Computed values

- monoclinic Ta3Nb3AsP5 (Cm, monoclinic): PBEsol distance from niobium to the closest atom in its first coordination shell 2.497 Å, largest Nb–ligand distance in the first coordination shell 2.583 Å
- orthorhombic IrPt7 (Cmmm, orthorhombic), -1% biaxial strain in the (001) plane: r2SCAN theoretical Eg 0.00 eV
- tetragonal Al (aluminum) (I4_1/amd, tetragonal): PET-OMat-S (machine-learned potential) V/N 19.3 Å3/atom [measured: Al (Fm-3m): volume 16.60 Å³/atom (diffraction)]
- MoReS2Te2 (P3m1): PBE+D3(BJ) lattice parameter a 3.284 Å, cell length c 12.86 Å, mass density 8.317 g/cm³, average distance from each atom to its closest neighbor 2.506 Å, distance from sulfur to the closest atom in its first coordination shell 2.364 Å, largest S–ligand distance in the first coordination shell 2.408 Å
- hexagonal VMo2N3 (P-6m2, hexagonal): PBEsol density of electronic states g(E) within roughly 0.2 eV on either side of the Fermi level 0.491 states/eV per atom
- CoPd (P-6m2), on the lattice of CoAg: WC magnetic moment per atom 1.10 μB per atom [measured: unstrained CoPd (alloy, Fm-3m): saturation moment per atom 1.165 μB (magnetic induction)]
- CdZnAl4O8 (F-43m): mBJ average electron effective mass 0.40 m_0
- hexagonal AgTe (P6_3mc, hexagonal): SCAN (remark: doubtful: it includes the strain energy of another functional's geometry) energy difference ΔE with respect to the Pnma phase 142.1 meV atom⁻¹
- hexagonal TaNbVN3 (P-6, hexagonal), +3% biaxial strain in the (11-20) plane, other dimensions held: PBEsol average distance from each atom to its closest neighbor 2.063 Å, distance from vanadium to the closest atom in its first coordination shell 2.109 Å, largest V–ligand distance in the first coordination shell 2.136 Å
- CaMg2Bi2 (P-3m1), -1.5% uniaxial strain along [11-20]: SevenNet-0 (machine-learned potential) V/N 30.8 Å3/atom [measured: unstrained CaMg2Bi2 (P-3m1): volume 29.57 Å³/atom (173 K, diffraction)]
- tetragonal PTO, +0.75% biaxial strain in the (100) plane: mBJ theoretical minimum direct band gap 2.864 eV
- orthorhombic Ge3Si11 (Imm2, orthorhombic), at 3 GPa: r²SCAN+rVV10 average electron effective mass 0.28 m_0
- W6AlSiC4 (P-6m2): PET-OMat-S (machine-learned potential) min. optical phonon freq. at Γ (imag. as negative) 46.43 cm⁻¹
- hexagonal Pt3Pd3GeSi2 (P-62m, hexagonal), +2.4% biaxial strain in the (0001) plane: LAK density of electronic states g(E) within roughly 0.2 eV on either side of the Fermi level 0.176 states/eV per atom
- tetragonal CuGaO2 (copper gallium oxide) (P4mm, tetragonal): LDA+U density of electronic states g(E) within roughly 0.2 eV on either side of the Fermi level 0.283 states/eV per atom, mean magnitude of the group velocity on the Fermi surface 5.907 10⁵ m/s
- orthorhombic V2O5 (vanadium(V) oxide) (Cmmm, orthorhombic): AM05 V/N 11.3 Å3/atom [measured: V2O5 (Pmmn): volume 12.65 Å³/atom (diffraction)]
- monoclinic ordered W0.25Mo0.75O3 (Pm, monoclinic): PBE hole conductivity effective mass (directional harmonic mean) 1.760 m_0
- AgIn (P4/mmm), started as Cmmm: optB88-vdW formation energy 0.04 eV per atom
- In2NSb (P3m1): LDA density of electronic states g(E) within roughly 0.2 eV on either side of the Fermi level 0.347 states/eV per atom
- SnSiGe2 (P3m1): PET-OMAD-S (machine-learned potential) (remark: without LO-TO splitting) maximum zone-center phonon frequency (no LO-TO splitting) 351 cm⁻¹
- SnGeTe2 (Fd-3m): LDA ΔE relative to the R-3m configuration 0.066 meV atom⁻¹
- HfZrO4 (P-4m2), +1% uniaxial strain along [110]: HSE06@PBE theoretical minimum direct band gap 6.274 eV
- tetragonal BaNi2As2 (I4/mmm, tetragonal), -1.2% uniaxial strain along [110]: MACE-MPA-0 (machine-learned potential) E(ε) − E(0) 0.389 meV atom⁻¹, stress along the uniaxial loading direction (positive for tension) -0.516 GPa
- WSbI (P-6m2), on the lattice of WAsI: rev-vdW-DF2 theoretical Eg 0.00 eV